Computed values

[PBEsol] La3CoC4 (P-1): atomic volume = 16.4 Å3/atom
[PET-OMAD-S (machine-learned potential)] iridium palladium germanide (IrPdGe2) (Pmn21): atomic volume = 15.5 Å3/atom
[SevenNet-0 (machine-learned potential)] U-Pd-Pt-Au compound U4PdPt3Au16 (P-43m): atomic volume = 19.9 Å3/atom
[HSE06] MgZn5S2Se4 (Cm): atomic volume = 22.5 Å3/atom
[r2SCAN] manganese copper oxide (MnCu3O4) (Fmmm): atomic volume = 11.1 Å3/atom
[EAM (force field)] Ta-Ni-Pt compound Ta8Ni3Pt (P422): atomic volume = 16.0 Å3/atom
[r2SCAN] Ca-Co-Ni-Ga compound CaCoNi2Ga4 (R-3m): atomic volume = 15.6 Å3/atom
[HSE06] FrPbCO3F (P-6m2): atomic volume = 18.8 Å3/atom
[MACE-MPA-0 (machine-learned potential)] Pt-Cu-Ag-Zn compound Pt6CuAgZn (Fmm2): atomic volume = 15.2 Å3/atom
[PBEsol] FH3K2Mg (Immm): atomic volume = 15.4 Å3/atom
[PET-OMat-S (machine-learned potential)] Nb-V-Cu compound Nb3VCu8 (C2/m): atomic volume = 13.6 Å3/atom
[SevenNet-0 (machine-learned potential)] Ca2PdPt5Al4 (Cmmm): atomic volume = 18.1 Å3/atom
[MACE-MPA-0 (machine-learned potential)] Y-Fe-Ga compound Y8FeGa2 (C2/m): atomic volume = 26.2 Å3/atom
[SevenNet-0 (machine-learned potential)] ordered Rb0.75K0.25CO (Amm2): atomic volume = 22.3 Å3/atom
[rev-vdW-DF2] tin molybdenum platinum selenide (SnMoPtSe6) (Cm): atomic volume = 22.9 Å3/atom
[HSE06] chalcopyrite silver aluminum selenide (I-42d): atomic volume = 24.7 Å3/atom [experiment: volume = 23.83 Å³/atom (diffraction)]